DFT results

Crystal, Symmetry, System, Method, Remark, Result, expt.
rock salt ZnO with Li on 4.17% of the cation sites and Ga on 4.17% of the cation sites, -, "stress-free, one quasi-random Zn44Li2Ga2O48 cell", DFT-LDA, not checked against measurements, lattice parameter a 4.205 angstrom, -
"Pca21-phase Hf0.5Zr0.5O2 with calcium on 3.12% of its cation sites, 1.56% of its O sites vacant to compensate and a further 3.12% vacant without compensation", -, "no applied stress, one SQS realization with cell contents Zr16Hf15CaO61", DFT-LDA, not checked against measurements, lattice parameter a 5.174 angstrom; b-axis lattice parameter 5.000 angstrom; lattice constant c 5.028 angstrom, -
layered hexagonal (held flat) Al0.67Sc0.33N with B on 16.7% of the cation sites, -, "clamped to the wurtzite phase's (0001) plane at -3% biaxial strain, one quasi-random Al24Sc16B8N48 cell", r2SCAN+rVV10, not checked against measurements, lattice parameter a 3.122 angstrom; lattice constant c 5.024 angstrom, -
layered hexagonal (held flat) GaN with Sc on 41.7% of the cation sites, -, "clamped to the wurtzite phase's (0001) plane at -1% biaxial strain, one quasi-random Ga28Sc20N48 cell", DFT (PBEsol), not checked against measurements, lattice parameter a 3.298 angstrom; lattice constant c 4.838 angstrom, -
"AlN:Ca,Ti (16.7 and 16.7 cat%, respectively), layered hexagonal structure with the layers fixed flat", -, "no applied stress, one SQS realization with cell contents Al32Ca8Ti8N48", DFT-LDA, not checked against measurements, lattice parameter a 3.410 angstrom; lattice constant c 4.255 angstrom, -
Er-substituted wurtzite AlN (41.7% cation-site substitution), -, "no applied stress, one SQS realization with cell contents Al28Er20N48", r2SCAN+rVV10, not checked against measurements, lattice parameter a 3.395 angstrom; lattice constant c 5.189 angstrom, -
Be-substituted wurtzite ZnO (25% cation-site substitution), -, "(0001) thin film under +2% biaxial strain, one quasirandom Zn36Be12O48 supercell", r2SCAN+rVV10, not checked against measurements, lattice parameter a 3.150 angstrom; lattice constant c 4.882 angstrom, -
La-doped polar orthorhombic Hf0.5Zr0.5O2 (Pca2₁) with La on 6.25% of cation sites and charge-compensating vacancies on 1.56% of O sites, -, "(111) thin film under +2% biaxial strain, one quasirandom Hf15Zr15La2O63 supercell", DFT-LDA, not checked against measurements, lattice parameter a 5.263 angstrom; b-axis lattice parameter 5.065 angstrom; lattice constant c 5.091 angstrom, -
O-doped wurtzite GaN with O on 12.5% of anion sites and charge-compensating vacancies on 4.17% of cation sites, -, "Ga46N42O6 periodic cell, no epitaxial constraint, relaxed lattice", DFT (PBEsol), not checked against measurements, lattice parameter a 3.182 angstrom; lattice constant c 5.178 angstrom, -
wurtzite AlN with Ca on 16.7% of the cation sites and Ti on 16.7% of the cation sites, -, "(0001) film at -2% biaxial strain, one quasi-random Al32Ca8Ti8N48 cell", DFT (PBEsol), not checked against measurements, lattice parameter a 3.190 angstrom; lattice constant c 5.189 angstrom, -
lithium calcium silicide LiCaSi2, Pnma, lattice parameters b < a < c, r2SCAN meta-GGA, -, lattice parameter a 7.952 angstrom; unit-cell parameter b 3.802 angstrom; lattice parameter c 10.635 angstrom, "a = 7.98, b = 3.8, c = 10.69 Å (diffraction, on the paper's own axes)"
polar Pca2₁ HfO2 with cation-site fractions of 6.25% Gd and 6.25% Nb, -, "no applied stress, one SQS realization with cell contents Hf28Gd2Nb2O64", r2SCAN meta-GGA, not checked against measurements, lattice parameter a 5.262 angstrom; b-axis lattice parameter 5.050 angstrom; lattice constant c 5.077 angstrom, -
Sc-doped wurtzite Zn0.67Mg0.33O with Sc on 4.17% of cation sites and charge-compensating vacancies on 2.08% of cation sites, -, "no applied stress, one SQS realization with cell contents Zn29Mg16Sc2O48", HSE06 hybrid DFT, not checked against measurements, lattice parameter a 3.282 angstrom; lattice constant c 5.119 angstrom, -
halite-type AlN with scandium replacing 50% of the host cations, -, "no applied stress, one SQS realization with cell contents Al24Sc24N48", DFT (PBEsol), -, lattice parameter a 4.283 angstrom, -
Lu-substituted wurtzite AlN (50% cation-site substitution), -, "no applied stress, one SQS realization with cell contents Al24Lu24N48", HSE06 hybrid DFT, not checked against measurements, lattice parameter a 3.461 angstrom; lattice constant c 5.093 angstrom, -
wurtzite GaN with Mg on 12.5% of the cation sites and compensating vacancies on 4.17% of the N sites, -, "stress-free, one quasi-random Ga42Mg6N46 cell", r2SCAN+rVV10, not checked against measurements, lattice parameter a 3.210 angstrom; lattice constant c 5.204 angstrom, -
"AlN in the flat-layer P6_3/mmc-type hexagonal structure (planarity imposed), 16.7% of cation sites occupied by Y", -, "film constrained in plane to the (0001) net of the wurtzite phase, equibiaxial strain -3%, alloy modeled by one Al40Y8N48 SQS", r2SCAN+rVV10, not checked against measurements, lattice parameter a 3.127 angstrom; lattice constant c 5.553 angstrom, -
zincblende AlN with 4.17% Er cation substitution, -, "no applied stress, one SQS realization with cell contents Al46Er2N48", DFT-LDA, not checked against measurements, lattice parameter a 4.375 angstrom, -
scandium iridium silicide Sc4Ir7Si6, Im-3m, -, r2SCAN meta-GGA, -, lattice parameter a 8.024 angstrom, -
a random zinc-blende Ga0.5Al0.5Sb alloy, -, -, r2SCAN meta-GGA, -, lattice parameter a 6.157 angstrom; average Al-Sb bond length 2.672 angstrom; average Ga-Sb bond length 2.660 angstrom, -
anatase-phase TiO2 with 2 Mg substituted for Ti and 2 O atoms removed in a cell of 8 formula units, -, "lowest-energy configuration found, zero stress, space group P21, axes of the ideal anatase cell with a ≤ b", r2SCAN+rVV10, not checked against measurements; the anatase cell is probably only metastable; the anatase cell is partly reconstructed, lattice parameter a 3.439 angstrom; unit cell parameter b 3.818 angstrom; lattice parameter c 10.171 angstrom; volume per formula unit 33.37 Å3; maximum lattice angle deviation from 90° 2.1 degrees, -
Hf0.5Zr0.5O2 (Pca2₁), -, "(111) thin film under -3% biaxial strain, one quasirandom Hf16Zr16O64 supercell", DFT-LDA, not checked against measurements, lattice parameter a 5.127 angstrom; b-axis lattice parameter 4.948 angstrom; lattice constant c 4.967 angstrom, -
halite-type AlN with erbium replacing 33.3% of the host cations, -, "no applied stress, one SQS realization with cell contents Al32Er16N48", r2SCAN+rVV10, not checked against measurements, lattice parameter a 4.421 angstrom, -
polar orthorhombic (Pca21) HfO2 with Er on 6.25% of the cation sites and compensating vacancies on 1.56% of the O sites, -, "(111) film at 0% biaxial strain, one quasi-random Hf30Er2O63 cell", DFT-LDA, not checked against measurements, lattice parameter a 5.188 angstrom; b-axis lattice parameter 4.992 angstrom; lattice constant c 5.031 angstrom, -
"NaCl-type Al0.67Sc0.33N with Hf on 18.8% of cation sites, compensated by 6.25% cation-site vacancies", -, "no applied stress, one SQS realization with cell contents Al20Sc16Hf9N48", DFT (PBEsol), not checked against measurements, lattice parameter a 4.327 angstrom, -
cubic zinc-blende GaN with 16.7% of the cations substituted by Ca and 16.7% by Hf, -, "no applied stress, one SQS realization with cell contents Ga32Ca8Hf8N48", DFT (PBEsol), not checked against measurements, lattice parameter a 4.686 angstrom, -
"o-Hf0.5Zr0.5O2 (Pca2₁, polar) with 3.12% of O sites vacant and uncompensated", -, "(111) thin film under -2% biaxial strain, one quasirandom Hf16Zr16O62 supercell", DFT-LDA, not checked against measurements, lattice parameter a 5.150 angstrom; b-axis lattice parameter 4.966 angstrom; lattice constant c 4.954 angstrom, -
"polar orthorhombic (Pca2_1) HfO2, La on 6.25% of cation sites, Gd on 6.25% of cation sites, compensating O vacancies on 3.12% of O sites", -, "no applied stress, one SQS realization with cell contents Hf28La2Gd2O62", r2SCAN meta-GGA, not checked against measurements, lattice parameter a 5.260 angstrom; b-axis lattice parameter 5.104 angstrom; lattice constant c 5.149 angstrom, -
halite-type Al0.75Sc0.25N with lutetium replacing 2.08% of the host cations, -, "no applied stress, one SQS realization with cell contents Al35Sc12LuN48", r2SCAN+rVV10, not checked against measurements, lattice parameter a 4.188 angstrom, -
RP-phase Sr3Ti2O7, -, "fully relaxed, space group I4/mmm, axes of the ideal Ruddlesden-Popper cell with a ≤ b", DFT-LDA, this method missed its lab check, lattice parameter a 3.850 angstrom; unit cell parameter b 3.850 angstrom; lattice parameter c 20.031 angstrom; volume per formula unit 148.43 Å3, -
wurtzite AlN with Mg on 16.7% of the cation sites and Si on 16.7% of the cation sites, -, "stress-free, one quasi-random Al32Mg8Si8N48 cell", r2SCAN meta-GGA, not checked against measurements, lattice parameter a 3.120 angstrom; lattice constant c 4.991 angstrom, -
cubic zinc-blende GaN with 16.7% of the cations substituted by Mg and 16.7% by Zr, -, "no applied stress, one SQS realization with cell contents Ga32Mg8Zr8N48", r2SCAN meta-GGA, not checked against measurements, lattice parameter a 4.616 angstrom, -